Simulation summary

SSeZn$_2$ (P$\bar{4}$m2, no. 115), 4 + 4 superlattice / DFT-PBEsol / volume: 20.7 Å³/atom
LuNi$_4$Sb$_2$Y (P$\bar{6}$m2, no. 187), 1 + 1 superlattice / PET-OMat-S (machine-learned potential) / volume: 17.3 Å³/atom
Al$_2$Te$_3$ (aluminum telluride) (I4$_1$md, no. 109) / SevenNet-0 (machine-learned potential) / volume: 36.5 Å³/atom
Cu$_2$Pd$_3$Zn (P$\bar{3}$m1, no. 164) / DFT-PBEsol / volume: 13.2 Å³/atom
TaVMo2Mn2Ge2 (P-4m2), 1 + 1 superlattice / PET-OMat-S (machine-learned potential) / volume: 14.4 Å³/atom
BaEuGeSi$_3$Zn$_4$ (Amm2, no. 38), 1 + 1 superlattice / DFT-r2SCAN / volume: 19.7 Å³/atom
GaOTi$_2$ (P6$_3$/mmc, no. 194) / DFT-r2SCAN / volume: 12.7 Å³/atom
MgIrZn (Amm2) / PET-OMat-S (machine-learned potential) / volume: 15.1 Å³/atom
CsRbZn2Sb2 (P-3m1) / DFT-r2SCAN / volume: 35.1 Å³/atom
Mo2FeCoIr4 (Pmmm), 2 + 2 superlattice / DFT-HSE06 / volume: 13.3 Å³/atom
YAgSi (P63/mmc) / DFT-PBEsol / volume: 20.0 Å³/atom
Co$_4$NiPt (Pmn2$_1$, no. 31), 2 + 2 superlattice / EAM (force field) / volume: 11.5 Å³/atom
Mn4Al2InGa (P4/mmm), 1 + 1 superlattice / DFT-r2SCAN (remark: doubtful) / volume: 15.0 Å³/atom
Al$_5$Cu (P4/mmm, no. 123) / DFT-PBEsol / volume: 15.2 Å³/atom
LiMgYAg (I-4m2), 3 + 3 superlattice / DFT-r2SCAN / volume: 21.8 Å³/atom
Ba3PtAu8 (R-3m) / DFT-r2SCAN / volume: 22.9 Å³/atom
C$_2$CrHf (I4$_1$/amd, no. 141) / DFT (LDA) (remark: doubtful) / volume: 10.1 Å³/atom
Ca2LaGeN (P4/mmm) / DFT-PBEsol / volume: 22.5 Å³/atom
rocksalt tin(II) telluride (Fm$\bar{3}$m, no. 225) / PET-OMat-S (machine-learned potential) / volume: 32.8 Å³/atom; vs experimental value: volume 31.55 Å³/atom (diffraction)
WN$_2$ (tungsten dinitride) (P$\bar{6}$m2, no. 187) / DFT-HSE06 / volume: 9.4 Å³/atom; vs experimental value: WN2 (R-3m): volume 13.18 Å³/atom (diffraction)
ZrTaC2 (R-3m), 1 + 1 superlattice / rMS-RPBEl / volume: 12.0 Å³/atom
BaO$_3$Ta (Pm$\bar{3}$m, no. 221) / BEEF-vdW / volume: 14.1 Å³/atom
Co$_4$Ir (C2/m, no. 12) / PET-OMat-S (machine-learned potential) / volume: 11.7 Å³/atom
PdAu (R-3m), 4 + 4 superlattice / DFT (LDA) / volume: 15.5 Å³/atom